Cl3LiTe2 (C2/m, #12) was studied in r2SCAN+D4, where its atomic volume equals 26.9 A^3/atom.
Within DD-r2SCANH with spin-orbit coupling, Na5O4Y (Immm, #71) is found to have an Eg^dir − Eg (DD-r2SCANH) of 0.00 eV.
dipotassium peroxide (K2O2) (Cmce, #64) was studied in HSE, where its calculated smallest direct gap equals 4.33 eV.
Lu2S (P-3m1, #164) was studied in r²SCAN (remark: the magnetic order is undecided), where its max. atomic moment equals 0.09 μ_B, its μ0M equals 0.11 T, its modulus of the electron spin polarization P(EF) equals 26 % and its FM stabilisation energy against the most favourable competing order equals 2 meV per magnetic atom.
CrB-type strontium monosilicide was studied in r²SCAN, where its atomic volume equals 27.7 A^3/atom. As measured, it has a volume of 27.64 Å³/atom (diffraction).
Within a learned potential, quasi-harmonic to first order, on a structure that the potential relaxed and DFT didn't, TbNi2Sn (P63/mmc) is found to have an average linear thermal expansion coefficient at room temperature (machine-learning potential) of 12.0 ×10⁻⁶ K⁻¹, an average linear CTE (300–1000 K, MLIP) of 12.3 ×10⁻⁶ K⁻¹, a thermodynamic Grüneisen parameter at room temperature computed with a machine-learned interatomic potential of 1.64, a thermal pressure coefficient at room temperature from a machine-learning potential of 3.72 MPa/K, an axial thermal expansivity along a at room temperature using a machine-learned force field of 10.5 ×10⁻⁶ K⁻¹ and a b-axis CTE at room temperature (ML potential) of 10.5 ×10⁻⁶ K⁻¹.
Within r²SCAN, Ra2Au3Ge5 (Ibam) is found to have a crystal density of 9.86 g/cm3, an energy relative to competing phases of 44 meV/atom, a cohesion energy of 3.68 eV per atom and a D(EF) of 0.32 per eV per atom.
Within vdW-DF-cx, BClH4Tl2 (R3m, #160) is found to have a calculated smallest direct gap of 3.06 eV.
Ge4Ir4Sr3 (I-43m, #217) was studied in r²SCAN, where its atomic volume equals 20.8 A^3/atom.
indium monobromide (InBr) (Cmcm, #63) was studied in HSE, where its calculated VBM–CBM gap equals 1.22 eV. Measurements on it find a band gap of 2.13 eV (single crystal, 2 K, wavelength-modulated absorption).
Tb2NiAsP (P63/mmc) was studied in PBEsol, at 300 K with vibrations, where its finite-temperature volume V at room temperature (DFT-PBEsol, vibrations included) equals 19.46 A^3/atom.
Within the static χ⁽²⁾, static, by perturbation theory, CaNb2O9Sr3 (P-3c1, #165) is found to have a static SHG coefficient d for parallel polarizations in the optimal direction of 0.00 pm/V and a static powder SHG coefficient of 0.00 pm/V.